DFT results

Crystal & Space group & Case & Functional & Average volume per atom [Å3/atom] & experiment \\
\hline
YTaO4 & P21 & +0.5% biaxial strain in the (010) plane & CHGNet 0.3.0 (machine-learned potential) & 12 & unstrained YTaO4 (P2/c): volume 12.21 Å³/atom (diffraction) \\
MoH & P42/mmc, tetragonal & - & PET-MAD-S 1.6 (machine-learned potential) & 9 & - \\
PbH4 & Cmcm & - & GGA-PBEsol & 11 & - \\
metallic silver & - & - & SCC-DFTB (tight binding) & 19 & volume 17.05 Å³/atom (293 K, diffraction) \\
hexagonal Gd2O3 & P-3m1 & +1% biaxial strain in the (0001) plane & rigid-ion Morse (force field) & 15 & unstrained Gd2O3 (Ia-3): volume 15.80 Å³/atom (293 K, diffraction) \\
NiFe & Pm-3m, cubic & - & SevenNet-0 (machine-learned potential) & 12 & NiFe (P4/mmm): volume 11.49 Å³/atom (diffraction) \\
Ni2Ti2TaSi3 & Pm, monoclinic & - & vdW-DF & 15 & - \\
GaInN2 & P3m1, trigonal & -0.5% uniaxial strain along [0001] & GGA-PBEsol & 13 & - \\
WMoO2S2 & P-6m2 & at 4 GPa & DFT-LDA & 13 & - \\
PdSeS & P21/c & - & rev-vdW-DF2 & 20 & - \\
Ag5Ge2 & R-3m, rhombohedral & -1% biaxial strain in the (10-10) plane & GGA-PBEsol & 18 & - \\
HfMoN2 & P-3m1 & +0.8% biaxial strain in the (10-10) plane & PET-OMat-S (machine-learned potential) & 11 & - \\